Simulation summary

compound; symmetry; system; method; remark; result; experimental value
AgLiClBr; P3m1; (10-10)-plane biaxial strain: +3%, cell clamped out of plane; PET-OMAD-S (machine-learned potential); -; minimum optical phonon frequency ω_min at the Γ point (imaginary modes negative) 42.96 1/cm; -
CoNiAl2; P4/mmm; biaxial ε∥ = +2.4%, (100) plane; LDA; -; minimum optical phonon frequency ω_min at the Γ point (imaginary modes negative) 177.0 1/cm; -
mercury(II) sulfide; P63mc; strained +3.38% in shear between [11-20] and [1-100]; Stillinger-Weber (force field); -; "strain energy Es 2.179 meV/atom; shear stress τ 0.819 GPa"; -
In4Te3S; Cmmm; -; PBEsol; doubtful: it includes the strain energy of another functional's geometry; E_f -0.26 eV per atom; -
ReMoS2Se2; P3m1; -; PBE+D3(BJ); -; density of electronic states g(E) within roughly 0.4 eV on either side of the Fermi level 0.404 states/eV per atom; -
MnFe2; C2/m; -; MACE-MPA-0 (machine-learned potential); doubtful; "Voigt–Reuss–Hill shear modulus 81.38 GPa; Hill Young's modulus EH 199.9 GPa; Poisson's ratio (Hill) 0.228; longitudinal sound velocity vl (polycrystalline) 5.191 km s⁻¹; vt (polycrystal) 3.081 km s⁻¹; Debye temperature ΘD from the average sound velocity 460.1 K"; -
ZrSnS4; -; 2D sheet, +0.5% in-plane biaxial strain; HSE06@PBE; -; calculated energy gap 1.16 eV; -
NbRu2IrO8; Imm2; -; MACE-MPA-0 (machine-learned potential); -; bulk modulus B 237 GPa; -
Mg2Cd4ZnSe7; R3m; -; PET-MAD-S 1.6 (machine-learned potential); -; volume 27.2 Å^3/atom; -
Nb2CN; Imma; uniaxial [100] strain of +0.5%; PBE; -; "length of lattice vector a 4.451 Å; b 4.439 Å; cell parameter along the c axis 17.94 Å; density 7.939 g/cm³; average nearest-neighbor distance ⟨dNN⟩ 2.196 Å; shortest C–X distance (X in the first shell) 2.171 Å"; -
germanium(II) sulfide; R3m; -; PBE; -; volume 21.1 Å^3/atom; GeS (Pnma): volume 20.48 Å³/atom (diffraction)
HfTiSi2O8; I-4m2; on the lattice of HfZrSi2O8; PBE; -; calculated energy gap 2.41 eV; -
Si7Ge; P-43m; -1.2% biaxial strain in the (001) plane; PET-MAD-S 1.6 (machine-learned potential); -; volume 20.2 Å^3/atom; -
Pb8S2Se5Te; Pm; -; PBE; doubtful; harmonic mean of the directional hole effective masses 0.123 m₀; -
HfV2MoN4; P2/m; biaxial ε∥ = -2.4%, (001) plane; PBE; -; "density of electronic states g(E) within roughly 0.2 eV on either side of the Fermi level 0.339 states/eV per atom; strain energy Es 22.06 meV/atom; direction-averaged in-plane stress σip (positive for tension) -15.47 GPa"; -
InGaPSb; P3m1; lattice parameters set to InGaAsSb values; PET-OMAD-S (machine-learned potential); -; bulk modulus B 41 GPa; -